Calculated properties

formula, space group, system, functional, remark, result, measured
tetragonal LiFeF4, I4_1/amd, -, PBE+U, not the ground state, net magnetic moment μ 0.83 Bohr magnetons per atom, -
alpha′-Ag3In, Pm-3m, at 15 GPa, PBEsol, -, cell parameter a 3.994 angstrom; density 11.43 g cm⁻³; mean NN distance 2.824 angstrom; shortest Ag–X distance (X in the first shell) 2.824 angstrom; distance from Ag to its farthest first-shell neighbor 2.824 angstrom; volumetric change -10.19 %, Ag3In (Pm-3m) at ambient pressure: a = 4.144 Å (diffraction)
monoclinic SrSO3, P2_1/m, -, HSE06@PBE, -, theoretical energy gap 5.92 eV, -
cubic perovskite CsCdF3, -, uniaxial strain ε = +3.6% along [001], PBE+D3, -, atomic volume 19.0 A^3/atom, -
willemite-II Si3N4, -, -, r2SCAN, -, mean electronic dielectric constant ε∞ 4.386; isotropically averaged refractive index n(λ → ∞) 2.094; birefringence n∥ − n⊥ relative to the optic axis 0.000, Si3N4 (P63/m): electronic permittivity 4; Si3N4 (amorphous): refractive index 2 (transparent range)
Ba2Zr2N3F3, P4mm, -, PBE, -, cell parameter a 4.310 angstrom; cell parameter along the c axis 9.453 angstrom; density 5.259 g cm⁻³; mean NN distance 2.259 angstrom; shortest N–X distance (X in the first shell) 1.909 angstrom; distance from N to its farthest first-shell neighbor 2.181 angstrom, -
orthorhombic RbYOTe, Pmm2, -0.75% biaxial strain parallel to (001), PBEsol, -, lowest zone-center optical phonon frequency (negative if imaginary) 46.56 cm-1, -
tetragonal HfZr2TiO8, I-42m, uniaxial strain ε = +1.5% along [110], PET-MAD-S 1.6 (machine-learned potential), -, atomic volume 11.0 A^3/atom, -
face-centered cubic Pd, -, -, PBE, -, atomic volume 15.5 A^3/atom, volume 14.75 Å³/atom (diffraction)
kotoite (Mg3B2O6), -, "+1.5% (010) biaxial strain, out-of-plane dimension fixed", PBEsol, -, ΔE vs. the undeformed cell 3.997 meV/atom; mean in-plane stress σ∥ (positive = tensile) 4.989 GPa, -
rhombohedral K6IrCrF12, R-3m, at 8 GPa, PBE, -, net magnetic moment μ 0.15 Bohr magnetons per atom, -
zinc-blende CdS, -, -, Stillinger-Weber (force field), -, shear modulus (VRH average) 41.66 GPa; Young's modulus (Voigt–Reuss–Hill average) 101.8 GPa; ΔE relative to the WZ phase 0.00 meV/atom; Poisson's ratio (Voigt–Reuss–Hill average) 0.222; aggregate compressional wave velocity VP 4.913 km s⁻¹; polycrystalline transverse sound velocity 2.937 km s⁻¹, "CdS (P63mc): Young's modulus 45 GPa, Poisson's ratio 0.38; CdS (hexagonal, P63mc): shear modulus 15 GPa (293 K, polycrystal average from single-crystal data); CdS (hexagonal, class 6mm, P63mc): transverse speed of sound 1800 m/s (piezoelectrically stiffened shear mode v4D); CdS (hexagonal, point group 6mm, P63mc): longitudinal speed of sound 4500 m/s, or 4.5 km/s (single crystal, extensional mode)"
cubic MnGa, Pm-3m, -, PBEsol, -, formation enthalpy -0.06 eV atom⁻¹, -
rhombohedral Mn2NiCuSb2, R3m, -, PBE, -, net magnetic moment μ 1.46 Bohr magnetons per atom, -
ZrAlFe4, Pmma, no spin, PBEsol, -, cell parameter a 4.730 angstrom; cell length b 4.677 angstrom; cell parameter along the c axis 6.702 angstrom; density 7.651 g cm⁻³; mean NN distance 2.404 angstrom, -
AlB3N2P2, -, "freestanding sheet, biaxially strained in plane by -1.5%", PBEsol, -, theoretical direct band gap 2.009 eV, -
Au5CuSn6, P-3m1, -, PET-OMat-S (machine-learned potential), -, shear modulus (VRH average) 21.95 GPa; Young's modulus (Voigt–Reuss–Hill average) 59.65 GPa; second-order elastic constant C11 92.26 GPa; second-order elastic constant C12 59.06 GPa; second-order elastic constant C13 51.72 GPa; second-order elastic constant C33 127.0 GPa, -
monoclinic W2Mo2Se7Te, Cm, +1.5% biaxial strain parallel to (100), rVV10, -, atomic volume 22.5 A^3/atom, -
Ga4Al3As7, Cm, Cm order with 52% unlike pairs, PBEsol, doubtful: it includes the strain energy of another functional's geometry, ΔE relative to the Cm ordered structure (48% unlike pairs) 0.316 meV/atom, -
rhombohedral PtCoSi4, R-3m, at 10 GPa, PET-OMAD-S (machine-learned potential), -, atomic volume 13.3 A^3/atom, -
TiNiSi4, Amm2, -, MACE-MPA-0 (machine-learned potential), -, atomic volume 13.0 A^3/atom, -
monoclinic CoNi3Si8, C2/m, -, r2SCAN, -, "near-Fermi-level density of states (DOS, window half-width ≈ 0.4 eV) 0.162 states/eV per atom", -
orthorhombic TiVO4, Pnc2, -1.2% biaxial strain parallel to (100), PBEsol, -, atomic volume 9.7 A^3/atom, -
orthorhombic Sn2CSi5, Cmm2, uniaxial strain ε = -2% along [100], PBEsol, doubtful, "ΔE vs. the undeformed cell 2.623 meV/atom; σ (uniaxial, tension positive) -1.667 GPa", -
rhombohedral SrLi4CTe, R3m, -, PBE, without LO-TO splitting, highest Γ-point phonon frequency 490 cm-1, -
HgF2, Fm-3m, -, PBE, doubtful, mean electronic dielectric constant ε∞ 3.953; isotropically averaged refractive index n(λ → ∞) 1.988, -
monoclinic ZnNi4O7, C2/c, -, PBE+U, -, formation enthalpy -0.90 eV atom⁻¹, -
ilmenite (TiFeO3), -, uniaxial strain ε = +1% along [0001], PBEsol, -, theoretical energy gap 0.00 eV, -
Y2Sc2InN5, I4mm, +1% biaxial strain in the (001) plane, MACE-MPA-0 (machine-learned potential), -, ΔE vs. the undeformed cell 2.716 meV/atom; mean in-plane stress σ∥ (positive = tensile) 3.225 GPa, -
cubic double perovskite Ba2CaMoO6, -, "+3% (001) biaxial strain, out-of-plane dimension fixed", PBE, doubtful, hole effective mass (harmonic mean over directions) 1.945 m₀, -
trigonal InGaAlN3, P3m1, "+2.25% (0001) biaxial strain, out-of-plane dimension fixed", PBE, -, hole effective mass (harmonic mean over directions) 0.474 m₀, -
trigonal MgZn2N2, P-3m1, -, PBE, without LO-TO splitting, highest Γ-point phonon frequency 418 cm-1, -